Calculated properties

Formula  Symmetry  System  experiment  Theory  Remark  Result
Zr$_2$Pt$_2$GaAs  I$\bar{4}$2d, tetragonal  -  -  r2SCAN  -  directionally averaged hole effective mass (harmonic mean) 0.517 m0
Li4AuNI2  Immm  -  -  r2SCAN  -  electron effective mass 0.25 m0
WRuAl  P3$_1$12, trigonal  -  -  HSE06  without LO-TO splitting  top zone-centre optical mode 372 cm^-1
WTa$_3$C$_4$  Amm2, orthorhombic  -  -  PBEsol  -  bulk elastic modulus 247 GPa
CaYRh$_4$  F$\bar{4}$3m, cubic  -  -  r2SCAN  -  electronic DOS in a window of about ±0.4 eV centered on the Fermi energy 0.790 states/eV per atom; max. Γ phonon freq. (computed cell) 262.0 cm^-1
Ti$_2$Pt$_2$Ni$_2$InAl  P$\bar{4}$m2, tetragonal  -0.5% strain applied along the [001] axis  -  r2SCAN  -  lattice parameter a 4.253 angstrom; c lattice constant 6.481 angstrom; theoretical density 10.55 g/cm3; average distance from each atom to its closest neighbor 2.623 angstrom; d$_{min}$(Al–first shell) 2.571 angstrom; largest Al–ligand distance in the first coordination shell 2.594 angstrom
Pt$_2$CuAl  P4/mmm, tetragonal  -  -  OFR2  -  calculated band gap E$_g$ 0.00 eV
In$_2$Al$_3$P$_4$As  Imm2, orthorhombic  -  -  LDA  doubtful  electron effective mass 0.34 m0
MgZn$_5$GeO$_8$  Immm, orthorhombic  -  -  PBEsol  -  directionally averaged hole effective mass (harmonic mean) 0.839 m0; modulus of rigidity (Hill average) 66.73 GPa; Young's modulus (Voigt–Reuss–Hill average) 175.9 GPa; max. Γ phonon freq. (computed cell) 586.8 cm^-1; E$_{mix}$ (ref. Mg$_6$GeO$_8$ and Zn$_6$GeO$_8$, both Fm$\bar{3}$m) -1.613 meV atom⁻¹; Poisson's ratio (Hill) 0.318
ZnTe  P6422  -  ZnTe (F-43m): volume 28.22 Å³/atom (diffraction)  LDA  -  V/N 24.3 A^3/atom
LaCdZnAl$_2$  I$\bar{4}$m2, tetragonal  -  -  BLYP  -  electronic DOS in a window of about ±0.2 eV centered on the Fermi energy 0.341 states/eV per atom
RhCu$_2$In  P4/mmm, tetragonal  -  -  PBEsol  without LO-TO splitting  top zone-centre optical mode 230 cm^-1
Y$_3$LuCo$_4$  Cm, monoclinic  under 5 GPa pressure  -  r2SCAN-L  -  electronic DOS in a window of about ±0.2 eV centered on the Fermi energy 0.909 states/eV per atom
Sc$_4$Mo$_2$AsTe  Cmmm, orthorhombic  -  -  HSE06  -  enthalpy of formation 0.23 eV/atom
Nb$_3$B$_2$  P4/mbm, tetragonal  -  -  MACE-MPA-0 (machine-learned potential)  -  softest optical mode frequency at q = 0 (negative if unstable) 172.8 cm^-1
ZrTi$_3$S$_8$  R$\bar{3}$m, rhombohedral  -  -  PET-OMat-S (machine-learned potential)  -  V/N 20.8 A^3/atom
Be$_2$LiGaSe$_4$  I$\bar{4}$2m, tetragonal  -  -  v2-sregTM  -  electron effective mass 0.43 m0
SrPtZn$_2$  R3m, rhombohedral  -  -  r2SCAN  -  calculated band gap E$_g$ 0.00 eV
Sc$_2$AlGaN$_4$  R3m, rhombohedral  -  -  PET-OMat-S (machine-learned potential)  without LO-TO splitting  top zone-centre optical mode 696 cm^-1
MgAt$_2$  P4$_2$/nmc, tetragonal  -  -  HSE06+D3  -  calculated band gap E$_g$ 3.07 eV
Mg2CdZnO4  P-4m2  -  -  revTPSS  -  electron effective mass 0.23 m0
SnGe7Si4  P1  -  -  HSE06  -  calculated band gap E$_g$ 0.91 eV
MgZn$_2$O$_3$  P6$_3$mc, hexagonal  -  MgZn2O3 (alloy, P63mc): band gap 3.99 eV (film, optical transmission)  DD-r2SCANH  -  calculated band gap E$_g$ 4.37 eV
Hf$_4$AuGa  I422, tetragonal  -  -  AM05  -  electronic DOS in a window of about ±0.2 eV centered on the Fermi energy 1.153 states/eV per atom
TaPtCuZn  F-43m  -  -  LDA  -  calculated band gap E$_g$ 0.00 eV
CaLaPdZn  F-43m  -  -  HSE06  -  c$_{44}$ 21.60 GPa; Poisson's ratio (Hill) 0.321; polycrystalline P-wave velocity 3.667 km s⁻¹; transverse elastic wave velocity in the polycrystal 1.882 km s⁻¹; θ$_D$ from the mean sound velocity 215.2 K
Cs$_4$Cu$_4$TeSe$_3$  Cm, monoclinic  -  -  HSE06  -  V/N 39.4 A^3/atom
chalcopyrite copper gallium ditelluride  -  -3% strain applied along the [110] axis  -  PBEsol+D3(BJ)  -  strain energy per atom 5.802 meV atom⁻¹; stress along the uniaxial loading direction (positive for tension) -2.393 GPa
ZnBaTe2O7  Ama2, orthorhombic  at 7.5 gigapascals  -  DD-r2SCANH  -  calculated minimum direct band gap 4.547 eV
elemental silicon  P2$_1$/m, monoclinic  under 8 GPa pressure  Si (Fd-3m) at ambient pressure: volume 20.02 Å³/atom (300 K, diffraction)  PET-OMAD-S (machine-learned potential)  -  V/N 18.9 A^3/atom
MgCuZnCdSe$_4$  I$\bar{4}$, tetragonal  -  -  r2SCAN  -  electronic DOS in a window of about ±0.4 eV centered on the Fermi energy 0.607 states/eV per atom; max. Γ phonon freq. (computed cell) 278.6 cm^-1; E$_{mix}$ (ref. MgCuZn$_2$Se$_4$ and MgCuCd$_2$Se$_4$, both I$\bar{4}$2m) 0.204 meV atom⁻¹
Cu$_3$Zn  P6$_3$/mmc, hexagonal  -  -  PBEsol  -  electron-phonon resistivity at 300 K 3.0 uOhm cm